DFT-r2SCAN run on Mg4Si4Sr3 (Immm) finished: formation energy = -0.4 eV/atom
r2SCAN+rVV10 run on IIn2LiS3 (Cm) finished: mean electron effective mass = 0.30 m_e
DFT-r2SCAN run on AlLiMgPt (F-43m) finished: reflectance (450 nm) = 39 %, reflectance (550 nm) = 81 %, reflectance (633 nm) = 87 %, reflectance (650 nm) = 88 %
DFT-HSE06 run on AuCs3I2 (Immm) finished: calculated least direct gap = 3.95 eV, calculated band gap with spin-orbit coupling = 3.76 eV, calculated least direct gap with spin-orbit coupling = 3.88 eV
r2SCAN+rVV10 run on Ba2InSbTe5 (Cmc21) finished: volume = 36 Å³/atom; vs expt.: Ba2InSbTe5 (Pnma): volume 35.34 Å³/atom (153 K, diffraction)
DFT-r2SCAN run on As2GaSe3Y6 (C2/m) finished: interband ε2 (0.5 eV) = 21, interband ε2 (0.75 eV) = 11, interband ε2 (1 eV) = 12, interband ε2 (1.25 eV) = 11, interband ε2 (1.5 eV) = 8.5, interband ε2 (2 eV) = 6.1
r2SCAN+rVV10 run on BiBrSr2 (R-3m) finished: hole mass (in the ab plane) = 1.1 m_e, hole mass (along c) = 2.1 m_e
r2SCAN+U+rVV10 shifted to the HSE06 gap run on Cs4FeO3 (P-1) finished: refractive index at long wavelengths = 1.93, electronic permittivity = 3.71, refractive index at 589 nm = 2.02, birefringence at long wavelengths = 0.039, birefringence at 589 nm = 0.058, onset of direct absorption at 1 per μm = 2.71 eV
r2SCAN+rVV10 run on Cl6CsHoPb (P312) finished: electron density of states mass = 2.5 m_e, effective density of conduction states at 300 K = 1e+20 per cm³, distance to the next conduction band = 0.13 eV, hole mass = 8.8 m_e, hole density of states mass = 8.5 m_e, effective density of valence states at 300 K = 6.3e+20 per cm³
DFT-HSE06 run on C18H15Cl3O2 (P-1) finished: calculated band gap = 3.2 eV
DFT-r2SCAN run on NaErP2S6 (P-1) finished: elastic constant (C11) = 52.6 GPa, elastic constant (C12) = 14.7 GPa, elastic constant (C13) = 17.7 GPa, elastic constant (C22) = 55.4 GPa, elastic constant (C23) = 25.3 GPa, elastic constant (C33) = 57.4 GPa
r2SCAN shifted to the HSE06 gap + SOC run on PbSe3 (P21/m) finished: refractive index at 589 nm (along b) = 3.57, refractive index at 589 nm (at 27° from c) = 3.58, refractive index at 589 nm (at 12° from a) = 5.05